Simulation summary

MgZnHfTiN₄ (space group P2/m)
functional: HSE
average bond length from Mg to its 6 closest atoms: 2.209 angstrom
average bond length from Zn to its 6 closest atoms: 2.278 angstrom

Pd₂P₄SO₁₁ (space group P2)
functional: MACE-MPA-0 (machine-learned potential)
bulk modulus: 32 GPa

Mo₂Sn₂PtS₁₀ (space group P-3m1)
functional: rVV10
formation energy: -0.50 eV/atom

TiPt₂S₃Se₃ (space group P3m1)
functional: HISS
theoretical bandgap: 0.99 eV

SrIr₂As₂ (space group I4/mmm)
functional: PET-OMAD-S (machine-learned potential)
remark: without LO-TO splitting
maximum zone-center phonon frequency (no LO-TO splitting): 250 cm^-1

Ba2IrH5 (space group I4mm)
functional: r²SCAN
remark: doubtful: two programs disagree under PBEsol
mass per unit volume: 5.993 g/cm^3

Cd3ZnS3Se (space group P3m1)
functional: Stillinger-Weber (force field)
cell volume per atom: 24.1 Å^3/atom

Fe₃PbSn₂ (space group P6/mmm)
functional: HSE
remark: not the ground state
magnetic moment: 1.40 μB per atom

Na₃TaSSe₃ (space group R3m)
functional: LDA
remark: doubtful
average electron effective mass: 2.07 mₑ

CaZn₂P₂ (space group P-3m1), +4.5% uniaxial strain along [11-20], other dimensions held
functional: HSE
theoretical lowest direct bandgap: 1.584 eV

SiGe (space group Cm), at 3 GPa
functional: LAK
theoretical bandgap: 0.97 eV
expt.: Si0.5Ge0.5 (alloy, amorphous): optical gap = 1.43 eV (film, hydrogenated a-Si,Ge:H, about 50 at.% Ge, magnetron sputtered, Tauc plot)

RhTeS₂ (space group C2/m), +1.6% biaxial strain in the (001) plane
functional: HSE
remark: without LO-TO splitting
maximum zone-center phonon frequency (no LO-TO splitting): 367 cm^-1

Pt₈Pd (space group I4/mmm)
functional: r²SCAN
remark: without LO-TO splitting
maximum zone-center phonon frequency (no LO-TO splitting): 184 cm^-1

Li2O (space group Pnma)
functional: rigid-ion Morse (force field)
cell volume per atom: 7.8 Å^3/atom
expt.: Li2O (Fm-3m): volume = 8.18 Å³/atom (diffraction)

zinc blende ZnSe (space group F-43m), -1.5% uniaxial strain along [111]
functional: GGA-PBEsol
theoretical lowest direct bandgap: 1.186 eV
expt.: unstrained ZnSe (F-43m): band gap = 2.71 eV (direct)

InGaSe₃ (space group Cc)
functional: HSE
mass per unit volume: 4.990 g/cm^3
average nearest-neighbor distance: 2.424 angstrom
unit cell dimension a: 6.930 angstrom
unit cell dimension b: 12.30 angstrom
unit-cell parameter c: 6.833 angstrom
β (conventional cell): 105.6 degrees